{"compound": "Heusler Pd2LiGe", "method": "LDA", "V/N [Å^3/atom]": 13.0}
{"compound": "ZnB12O14(OH)10", "space_group": "P21/c", "method": "B3LYP", "V/N [Å^3/atom]": 9.3, "experiment": "volume 8.94 Å³/atom (296 K, diffraction)"}
{"compound": "PbBiO2Cl", "space_group": "Cmcm", "method": "revTPSS", "V/N [Å^3/atom]": 19.5, "experiment": "volume 19.49 Å³/atom (diffraction)"}
{"compound": "YAB (YAB)", "method": "r2SCAN+D4", "V/N [Å^3/atom]": 8.9, "experiment": "volume 9.03 Å³/atom (diffraction)"}
{"compound": "In2Zn2S5", "space_group": "No. 160", "method": "PBE+D3", "V/N [Å^3/atom]": 21.8, "experiment": "volume 22.00 Å³/atom (diffraction)"}
{"compound": "Pb3Y5", "space_group": "No. 193", "method": "rev-vdW-DF2", "V/N [Å^3/atom]": 28.9}
{"compound": "Be3Mn4Si3O12S", "space_group": "P-43n", "method": "BLYP", "V/N [Å^3/atom]": 12.8, "experiment": "volume 12.14 Å³/atom (diffraction)"}
{"compound": "pyrite-type osmium disulfide", "space_group": "No. 205", "method": "revTPSS", "V/N [Å^3/atom]": 14.9, "experiment": "volume 14.79 Å³/atom (diffraction)"}
{"compound": "Ag2MoO4", "space_group": "Fd-3m", "method": "HSEsol", "V/N [Å^3/atom]": 14.1, "experiment": "volume 14.45 Å³/atom (298 K, diffraction)"}
{"compound": "calcium metavanadate (CaV2O6)", "space_group": "No. 12", "method": "r2SCAN+D3", "V/N [Å^3/atom]": 13.6}
{"compound": "SnGa4S7", "space_group": "No. 7", "method": "r2SCAN0", "V/N [Å^3/atom]": 23.3, "experiment": "volume 22.91 Å³/atom (293 K, diffraction)"}
{"compound": "cotunnite-type stannous chloride", "space_group": "No. 62", "method": "GGA-PBE", "V/N [Å^3/atom]": 30.9, "experiment": "volume 26.49 Å³/atom (diffraction)"}
{"compound": "TlAsSe2", "space_group": "No. 14", "method": "HSEsol", "V/N [Å^3/atom]": 27.2, "experiment": "volume 27.29 Å³/atom (293 K, diffraction)"}
{"compound": "Cd2SrSb2", "space_group": "No. 164", "method": "revPBE+D3", "V/N [Å^3/atom]": 29.3, "experiment": "volume 30.04 Å³/atom (diffraction)"}
{"compound": "Ruddlesden–Popper Ti2Sr3O7", "space_group": "No. 139", "method": "rVV10", "V/N [Å^3/atom]": 13.3, "experiment": "volume 12.92 Å³/atom (diffraction)"}
{"compound": "orthorhombic YF3", "space_group": "Pnma", "method": "PET-MAD (a learned potential that was trained on r2SCAN), at its own relaxed structure and not DFT's", "V/N [Å^3/atom]": 12.0, "experiment": "volume 11.95 Å³/atom (diffraction)"}
{"compound": "defect chalcopyrite cadmium indium telluride", "method": "PBE+D3", "V/N [Å^3/atom]": 34.7, "experiment": "volume 34.10 Å³/atom (diffraction)"}
{"compound": "orthorhombic Ni4B3", "method": "vdW-DF2", "V/N [Å^3/atom]": 9.0, "experiment": "volume 8.36 Å³/atom (diffraction)"}
{"compound": "chalcopyrite cadmium germanium arsenide", "method": "PBE+D3", "V/N [Å^3/atom]": 25.2}
{"compound": "BaIrO3", "space_group": "Pm-3m", "method": "r²SCAN", "V/N [Å^3/atom]": 13.1, "experiment": "volume 13.79 Å³/atom (diffraction)"}
{"compound": "CdGdCsSe3", "space_group": "No. 63", "method": "GGA-PBEsol", "V/N [Å^3/atom]": 31.0, "experiment": "volume 31.48 Å³/atom (153 K, diffraction)"}
{"compound": "yttrium manganite (YMnO3)", "space_group": "No. 185", "method": "SCAN", "V/N [Å^3/atom]": 12.3, "experiment": "volume 12.52 Å³/atom (200 K, diffraction)"}
{"compound": "melilite-type CdSr2Ge2OS6", "method": "r2SCANh", "V/N [Å^3/atom]": 24.2}
{"compound": "vacancy-ordered double perovskite cesium tellurium iodide", "method": "PBE+D3", "V/N [Å^3/atom]": 44.4}